cubic CoPb2TeO6, biaxially strained by +3% in the (001) plane | PBEsol (remark: not the ground state) | density of electronic states g(E) within roughly 0.2 eV on either side of the Fermi level: 0.610 states/eV per atom | electron spin polarization in an energy window around E_F: -97.71 % | largest single-site spin moment (m_max): 2.510 μ_B [measured: unstrained CoPb2TeO6 (monoclinic ordered double perovskite, P21/c): ordered moment 2.43 μB (for Co, 5 K, neutron powder diffraction)]
ZrNBr, free-standing 2D crystal | HSE06 | conduction band minimum below the vacuum level: 4.24 eV